Simulation summary

Crystal  Space group  Case  Theory  Remark  Result  measured
alpha-Fe  -  under biaxial strain of +3% in the (110) plane, other dimensions fixed  PBEsol  -  density of states within about 0.2 eV of the Fermi level 0.970 states/eV per atom; mean Fermi velocity 3.904 10⁵ m/s; spin polarisation near the Fermi level 43.33 %; largest spin moment on one atom 2.208 μB; magnetocrystalline anisotropy (positive for an easy axis) -0.012 meV/atom; magnetocrystalline anisotropy per volume (positive for an easy axis) -0.172 MJ/m³  unstrained Fe (Im-3m): ordered moment = 2.18 μB (for Fe, net of 3d and 4s parts, neutron diffraction); unstrained Fe (α, Im-3m): magnetic anisotropy constant = 0.05 MJ/m³ (298 K)
Zr$_2$HfSn$_2$Se$_{10}$  P3m1, #156  -  HSE06  doubtful: it includes the strain energy of another functional's geometry  formation energy -1.08 eV per atom  -
Lu$_3$PbC  Pm$\bar{3}$m, #221  using the Lu$_3$SnC cell parameters  r²SCAN  -  Poisson's ratio (Hill average) 0.206; longitudinal speed of sound in a polycrystal 4.117 km/s; transverse speed of sound in a polycrystal 2.506 km/s; elastic Debye temperature 297.4 K  -
C$_6$N$_4$  P2$_1$/c, #14  -  HSE06+D3  -  volume 15.9 Å³ per atom  -
KAlTe$_2$  P4$_2$/m, #84  (001) biaxial strain, ε = -3%  PBEsol  -  volume 43.8 Å³ per atom  -
MnPtCoAl  F$\bar{4}$3m, #216  -  PBEsol  -  density of states within about 0.2 eV of the Fermi level 0.229 states/eV per atom; mean Fermi velocity 7.070 10⁵ m/s; spin polarisation near the Fermi level 84.82 %; shear modulus (Hill average) 83.71 GPa; Young's modulus (Hill average) 220.9 GPa; elastic constant C11 264.6 GPa  -
Mn$_8$Ge  I4/mmm, #139  -  r²SCAN  -  volume 10.8 Å³ per atom  -
Hf$_5$Zn$_2$Al  I4/mmm, #139  -  r²SCAN  -  volume 19.0 Å³ per atom  -
SrAg$_4$Ge$_3$  P4/mmm, #123  -  r2SCAN+D3(BJ)  -  density of states within about 0.2 eV of the Fermi level 0.343 states/eV per atom  -
InPbSb  P6$_3$mc, #186  (0001) biaxial strain, ε = +3%  PBEsol  -  energy relative to the unstrained cell 9.354 meV/atom; mean in-plane stress, positive in tension 1.448 GPa  -
WSe$_2$  Pa$\bar{3}$, #205  at a pressure of 8 GPa  LDA  doubtful: it includes the strain energy of another functional's geometry  enthalpy relative to the P-6m2 structure 533.5 meV/atom  -
MnNi$_5$Ga$_6$  Immm, #71  under biaxial strain of +2% in the (001) plane, other dimensions fixed  PBEsol  not the ground state  mean distance to the nearest neighbour 2.488 Å; shortest distance from Ga to its first shell of neighbours 2.467 Å; longest distance from Ga to its first shell of neighbours 3.136 Å  -
Cu4In3  I4/mmm  -  SOGGA11  -  formation energy 0.06 eV per atom  -
Mn$_2$Ga$_2$AlIn  Pmm2, #25  Pmm2-ordered, unlike-pair fraction 0%  PBEsol  -  density 6.527 g/cm³; mean distance to the nearest neighbour 2.501 Å  -
Sr$_2$MoO$_5$  I4mm, #107  using the Ba$_2$MoO$_5$ cell parameters  G0W0+BSE  -  binding energy of the lowest direct exciton 2.258 eV; energy of the lowest bright exciton 3.130 eV; refractive index at 589 nm with excitons 1.833  -
TiSTe  R-3m  -  rev-vdW-DF2  -  lattice constant a 3.561 Å; lattice constant c 38.12 Å; density 4.938 g/cm³; mean distance to the nearest neighbour 2.532 Å  -
Hf$_3$Zr$_2$VN$_6$  P3m1, #156  -  r²SCAN  -  formation energy -1.68 eV per atom  -
KTcCl$_6$  R$\bar{3}$m, #166  -  LDA  -  theoretical band gap 0.00 eV  -
Nb6W5Ni  Immm  -  PBEsol  without LO-TO splitting  highest zone-center phonon 259 cm⁻¹  -
ZrS$_3$  Cmcm, #63  +0.5% uniaxial strain parallel to [001]  rev-vdW-DF2  doubtful  hole mass (harmonic mean over directions) 1.217 m_e  unstrained ZrS3 (P21/m): hole mass = 0.49 m_e (along a, nano-ARPES)
SrCaTe$_4$  P4/nbm, #125  +0.8% uniaxial strain parallel to [110]  HSE06  -  theoretical smallest direct gap 1.765 eV; energy relative to the unstrained cell 0.580 meV/atom; uniaxial stress, positive in tension 0.735 GPa  -
Mg$_2$Zn$_2$Se$_3$Te  P3m1, #156  -  PET-OMat-S (machine-learned potential)  -  elastic constant C44 15.40 GPa; Poisson's ratio (Hill average) 0.322; longitudinal speed of sound in a polycrystal 4.061 km/s; transverse speed of sound in a polycrystal 2.079 km/s; elastic Debye temperature 231.4 K  -
CoCuAl  P3m1, #156  -  PBEsol  -  density of states within about 0.2 eV of the Fermi level 0.682 states/eV per atom; spin polarisation near the Fermi level -39.92 %; shear modulus (Hill average) 63.63 GPa; Young's modulus (Hill average) 166.4 GPa; elastic constant C11 229.8 GPa; elastic constant C12 114.4 GPa  -
TlZnSbBr$_6$  P312, #149  -  PBEsol  -  elastic Debye temperature 117.6 K  -